Calculated properties

According to DFT (PBE), hexagonal WO3 (P6/mmm) has a density of 6.29 g cm⁻³ and a cohesive energy (E_coh) of 6.57 eV atom⁻¹. When WO3 (P21/c) is measured, the density is 7.16 g/cm³ (crystalline, approximate) and the cohesive energy is 2439.8 kJ/mol, or 6.3217 eV per atom (enthalpy of atomisation at 298.15 K).
According to r2SCAN+U, Ni2Fe5OsO12 (R32) has an atomic volume of 10.2 A^3/atom.
According to r2SCAN+rVV10, NiCoO₃ (R-3) has an energy change from FM to the most stable non-FM ordering of 58.2 meV per magnetic atom.
At the r2SCAN+rVV10 level, La₃GaBr₃ (Pm-3m) shows a rigidity modulus of 26 GPa and a Young's modulus (Y) of 67 GPa.
According to DFT (r2SCAN), LiSbS2 (Pnma) has a formation enthalpy of -0.79 eV atom⁻¹.
At the r2SCAN+rVV10 level, ZnMnTe₂ (P4/nmm) shows a calculated bandgap energy of 0.86 eV. In experiments on ZnMnTe2 (alloy, F-43m), the optical gap is 2.0 eV (UV-vis-NIR absorption edge).
According to r2SCAN+D4, SeBr₃Cl (I-43m) has a net magnetic moment μ of 0.00 μB per atom.
According to DFT (r2SCAN), SrMnCrO₄ (P2₁/m) has a density of 4.81 g cm⁻³ and a cohesive energy (E_coh) of 5.38 eV atom⁻¹.
According to DFT (LDA), Mg₆Zr₄As₅Se₅ (P-3m1) has a net magnetic moment μ of 0.00 μB per atom.
According to r2SCAN+rVV10, LiMnS₂ (I4₁/amd) has a density of 3.29 g cm⁻³, an E_hull (compound itself excluded from the hull) of 7 meV per atom, a cohesive energy (E_coh) of 3.98 eV atom⁻¹ and a D(EF) of 0.15 per eV per atom.
At the DFT (r2SCAN) level, Na₂O (sodium oxide) (P4/nmm) shows an atomic volume of 13.6 A^3/atom. Experiment gives Na2O (Fm-3m) a volume of 14.25 Å³/atom (diffraction).
At the r2SCAN+U level, CoMnTeO₆ (P4₂nm) shows a degree of spin polarisation of a current flowing in the best direction of 0.0 %, a largest altermagnetic splitting between spin-up and spin-down bands of 0.00 eV, an avg. altermagnetic splitting ΔE_avg of 0.000 eV and an energy of the lowest non-altermagnetic order relative to the lowest altermagnetic order of -19.7 meV per magnetic atom.